Calculated properties

| compound | space group | system | functional | result | measured |
|---|---|---|---|---|---|
| FeCo₄Ni₈ | C2/m | at 2 GPa | DFT (PBEsol) | a-axis length 7.768 Å; unit-cell edge length b 3.447 Å; cell length c 10.10 Å; ρ 9.382 g/cm^3; avg. NN distance r_NN 2.430 Å; minimum distance from Fe to its nearest neighbors 2.443 Å | - |
| MoCo₅Pt₆ | Immm | at 2 GPa | DFT (PBEsol) | a-axis length 3.755 Å; unit-cell edge length b 7.418 Å; cell length c 11.29 Å; ρ 16.48 g/cm^3; avg. NN distance r_NN 2.621 Å; minimum distance from Mo to its nearest neighbors 2.625 Å | - |
| C₂HgN₂S₂ | C2/m | - | HSE06+D3 | a-axis length 10.90 Å; unit-cell edge length b 4.064 Å; cell length c 6.566 Å; ρ 3.631 g/cm^3; avg. NN distance r_NN 1.481 Å; lattice angle β of the conventional cell 94.93 ° | a = 10.878, b = 4.042, c = 6.435 Å (single crystal, single-crystal diffraction, on the paper's own axes), density 3.71 g/cm³ |
| LaCN₂F | Cmcm | - | DFT (PBEsol) | a-axis length 3.832 Å; unit-cell edge length b 8.684 Å; cell length c 7.758 Å; ρ 5.093 g/cm^3; avg. NN distance r_NN 1.760 Å | - |